Calculated properties

| compound | symmetry | case | expt. | theory | remark | result |
|---|---|---|---|---|---|---|
| KSrRhH6 | F-43m | (110) surface, 8.1 Å film | - | rev-vdW-DF2 | - | ionisation energy 5.05 eV |
| corundum-type Ti<sub>2</sub>O<sub>3</sub> | R-3c | Fe at the Ti position, substitution level 1/16 | - | PBEsol | - | density of electronic states g(E) within roughly 0.4 eV on either side of the Fermi level 0.529 states/eV per atom; spin polarization P close to the Fermi level -7.59 %; total magnetic moment per cell 3.237 μB; largest local spin magnetic moment μ<sub>spin</sub> 3.001 μB |
| Al<sub>5</sub>Co<sub>2</sub> | P6<sub>3</sub>/mmc | Ti at the Al position (next to 6 Al and 6 Co), substitution level 1/20 | - | r²SCAN+rVV10 | - | ΔE<sub>sub</sub> 0.28 eV |
| Nb<sub>6</sub>CN<sub>2</sub> | P312 | As at the N position (site 2 of 2), substitution level 1/6 | - | r²SCAN | - | ΔE<sub>sub</sub> 4.62 eV |
| Ag<sub>3</sub>Au<sub>2</sub>La<sub>4</sub> | P-3m1 | - | - | MS-PBEl | doubtful: it includes the strain energy of another functional's geometry | formation energy from the elements -0.51 eV atom⁻¹ |
| ScMoC2 | P63/mmc | - | - | HSE06 | - | calculated E<sub>g</sub> 0.00 eV |
| YPt2GaGe | P4/nmm | (100) surface, 8.3 Å film | - | HSE06 | - | calculated E<sub>g</sub> 0.00 eV |
| Pt<sub>6</sub>Cr<sub>2</sub>B | - | film, in (111) orientation,, ~14 Å thick, indexed on the ordered crystal's axes, outermost Cr replaced by V | - | PBEsol | - | workfunction 5.49 eV |
| Rh<sub>2</sub>La<sub>3</sub>C<sub>2</sub>N<sub>3</sub> | I4/mmm | Si at the C position, substitution level 1/10 | - | SOGGA | doubtful: it includes the strain energy of another functional's geometry | ΔE<sub>sub</sub> -1.91 eV |
| Sn<sub>4</sub>AgIr<sub>3</sub>Ba<sub>2</sub> | P-4m2 | neutral interstitial Ir, 30-atom supercell, elemental reference states | - | HSE06 | doubtful: it includes the strain energy of another functional's geometry | ΔE<sub>f</sub> 1.08 eV |
| Si<sub>3</sub>GeS<sub>4</sub>Se<sub>4</sub> | P1 | - | - | HSE06+D3 | - | volume per atom 26.6 Å^3/atom |
| Ge4SiC | I-4m2 | neutral Si interstitial, 30-atom cell | - | PBEsol | - | density of electronic states g(E) within roughly 0.4 eV on either side of the Fermi level 0.086 states/eV per atom |
| WTi<sub>2</sub>CaO<sub>8</sub> (100) | C2/m | thickness t = 3.5 Å | - | HISS | - | CBM depth below vacuum 3.84 eV |
| Zn<sub>5</sub>Hf<sub>4</sub>Ca (110) | P4/mmm | thickness t = 4.7 Å | - | LDA | - | density of electronic states g(E) within roughly 0.2 eV on either side of the Fermi level 1.183 states/eV per atom |
| CaIrO4 | P21/c | (010) surface, 7.7 Å film | - | r²SCAN | - | mean nearest-neighbour distance 1.948 Å; vertical distance between the film's topmost and bottommost nuclei 7.313 Å; shortest interatomic distance d<sub>min</sub> 1.787 Å |
| tetragonal TiSrO<sub>3</sub> | - | Gd at the Sr position, substitution level 1/8 | - | BEEF-vdW | doubtful: it includes the strain energy of another functional's geometry | ΔE<sub>sub</sub> -0.39 eV |
| LaN2 | Fm-3m | (110) surface, 4.1 Å film | - | MS-PBEl | doubtful: it includes the strain energy of another functional's geometry | surface energy γ -1.95 J/m2 |
| PbAgNa<sub>2</sub>Cl<sub>6</sub> | R3 | S at the Cl position (site 2 of 2), substitution level 1/24 | - | HSE06 | doubtful: it includes the strain energy of another functional's geometry | ΔE<sub>sub</sub> 1.99 eV |
| anti-CdCl2-type Y<sub>2</sub>C | - | neutral O at an interstitial site, supercell of 36 atoms | - | optPBE-vdW | - | density of electronic states g(E) within roughly 0.4 eV on either side of the Fermi level 0.742 states/eV per atom |
| InAlAu<sub>12</sub>Pd<sub>2</sub> | Cmmm | - | - | MS-PBEl | doubtful: it includes the strain energy of another functional's geometry | ΔH<sub>mix</sub> relative to PdAu<sub>6</sub>In (I4/mmm) and PdAu<sub>6</sub>Al (I4/mmm) 6.256 meV/atom |
| NiHf<sub>2</sub> | I4/mcm | - | volume 17.95 Å³/atom (diffraction) | PET-OMat-S (machine-learned potential) | - | volume per atom 17.8 Å^3/atom |
| PbAg<sub>2</sub>Te<sub>3</sub> | Cm | - | - | PBEsol | - | a-axis lattice constant 7.844 Å; lattice parameter b 13.69 Å; lattice constant c 4.631 Å; crystallographic density D<sub>x</sub> 6.679 g/cc; mean nearest-neighbour distance 2.751 Å; average bond length from Ag to its 4 closest atoms 2.727 Å |
| BeCd3HgS5 | P1 | - | - | HSE06 | - | calculated E<sub>g</sub> 2.20 eV |
| GaAuCa<sub>2</sub> | Amm2 | - | - | PBEsol | - | polycrystalline transverse sound velocity 1.704 km/s; elastic Debye temperature θ<sub>D</sub> 194.6 K |
| In<sub>2</sub>PdCa | - | film, in (001) orientation,, thickness ≈ 8 Å, Sn substituted for the outermost In | - | vdW-DF-cx | - | workfunction 4.29 eV |
| rock salt GaN | Fm-3m | Hf at the Ga position, substitution level 1/27 | - | r²SCAN+SOC | - | ΔE<sub>sub</sub> -2.78 eV |
| KCs<sub>2</sub>HSe<sub>2</sub>O<sub>8</sub> | C2/m | - | - | AM05 | doubtful: it includes the strain energy of another functional's geometry | ΔH<sub>mix</sub> relative to Cs<sub>3</sub>HSe<sub>2</sub>O<sub>8</sub> (C2/m) and K<sub>3</sub>HSe<sub>2</sub>O<sub>8</sub> (C2/m) 1.856 meV/atom |
| Y2Ir3GaSi4 | P-4m2 | Cd substituting for Ga, 1 in 4 | - | LDA | doubtful: it includes the strain energy of another functional's geometry | ΔE<sub>sub</sub> 0.60 eV |
| Pd<sub>9</sub>MnTi<sub>2</sub> | P4/mmm | Re at the Mn position, substitution level 1/4 | - | r²SCAN | - | ΔE<sub>sub</sub> 2.18 eV |
| SiGe | Pmma | Sn substituting for Si (site 3 of 3), 1 in 24 | - | r²SCAN | - | a-axis lattice constant 3.941 Å; lattice parameter b 3.946 Å; lattice constant c 16.71 Å; ⟨d<sub>NN</sub>⟩ (dopant site, 4-fold coordination) 2.564 Å; volumetric strain based on volume per atom 1.258 % |
| Ge<sub>3</sub>Si<sub>2</sub> | I-4m2 | - | - | GFN1-xTB (tight binding) | - | calculated HOMO-LUMO gap 0.119 eV |
| BaTeS3 | Pnma | Cs substituting for Ba, 1 in 8 | - | MACE-MPA-0 (machine-learned potential) | - | ΔE<sub>sub</sub> 2.41 eV |